First-principles data

formula  symmetry  case  experiment  method  remark  result
Mg3Cd  Pm-3m  (111) surface, 12.5 Å film  -  r²SCAN  doubtful  density of states within about 0.2 eV of the Fermi level 0.413 states/eV per atom
Hg8SeS3Te4  P3m1  -  -  LDA  -  density 8.043 g/cm³; mean distance to the nearest neighbour 2.608 Å; lattice constant a 8.723 Å; lattice constant c 7.175 Å; mean distance from Se to its 4 nearest neighbours 2.674 Å; mean distance from S to its 4 nearest neighbours 2.579 Å
NaI  Fm-3m  Te substituting for I, 1 in 16  -  GGA-PBE  -  net spin moment of the cell 1 μB; largest spin moment on one atom 0.301 μB
(111)-oriented L12 Ni3Fe surface  #221  slab thickness = 6.0 Å  -  GGA-PBEsol  -  density of states within about 0.2 eV of the Fermi level 0.915 states/eV per atom; spin polarisation near the Fermi level -64.45 %; largest spin moment on one atom 2.971 μB
tetragonal strontium titanate  #140  -  band gap 3.22 eV (perovskite, single crystal, 8 K, photoluminescence)  GGA-PBE  -  calculated band gap 1.99 eV
chalcopyrite zinc tin antimonide  -  neutral Zn_Sn center, 32-atom host supercell  -  GGA-PBEsol  -  mean outward shift of the defect site's first shell of neighbours -0.185 Å; largest shift of a host atom 0.186 Å
Mg2SSe  #160  -  -  GGA-PBEsol  -  calculated widest gap near the Fermi level 2.651 eV; calculated gap between filled and empty levels 2.651 eV
europium hexaboride (EuB6)  #221  neutral B_i center, 28-atom host supercell  -  GGA-PBEsol  -  net spin moment of the cell 27.13 μB; largest spin moment on one atom 6.539 μB
(11-20)-oriented CoNiCu surface  #156  slab thickness = 6.2 Å  -  PET-OMat-S (machine-learned potential)  -  surface energy 2.19 J/m2
Al4GeO8  #12  -  -  GGA-PBE  -  formation energy -2.70 eV/atom
InGaSe2  #164  2D sheet, 2-layer slab  -  MACE-MPA-0+D3(BJ) (machine-learned potential)  -  cleavage energy 0.31 J/m2
TiMoS2Se2  #156  neutral Mo_i center, 24-atom simulation cell, with respect to the elemental phases  -  r²SCAN  doubtful: it includes the strain energy of another functional's geometry  formation energy -0.79 eV
GeSi2O6  C2  N substituting for O (site 3 of 3), 16.7% N  -  AM05  -  net spin moment of the cell 1 μB; largest spin moment on one atom 0.748 μB
Ta3Ge4Si2  C222  (001) surface, 6.7 Å film  -  GGA-PBE  -  density of states within about 0.2 eV of the Fermi level 0.975 states/eV per atom
(100)-oriented Al3As2Sb surface  #44  slab thickness = 10.3 Å  -  HSE  -  ionization potential 5.62 eV
(11-20)-oriented Ga2PAs surface  #156  slab thickness = 7.8 Å  bulk Ga2PAs (alloy, F-43m): band gap 2.0 eV (300 K)  HSE06@PBE  -  calculated band gap 2.17 eV